Ag2CdP2S6 (C2/c): calculated and measured properties

### Band gap
| source | value | notes |
|---|---|---|
| HSE03 | 2.76 eV | calculated |
| r2SCAN+D4 | 2.33 eV | calculated |
| rVV10 | 1.55 eV | calculated |
| DFT-LDA | 1.65 eV | calculated |
| HSE06+D3 | 3.00 eV | calculated |
| HLE17 | 2.68 eV | calculated |
| r2SCAN+rVV10 | 2.25 eV | calculated |
| HSE | 2.92 eV | calculated |
| r2SCAN+D3(BJ) | 2.29 eV | calculated |
| lab | 2.49 eV | 298 K, diffuse reflectance |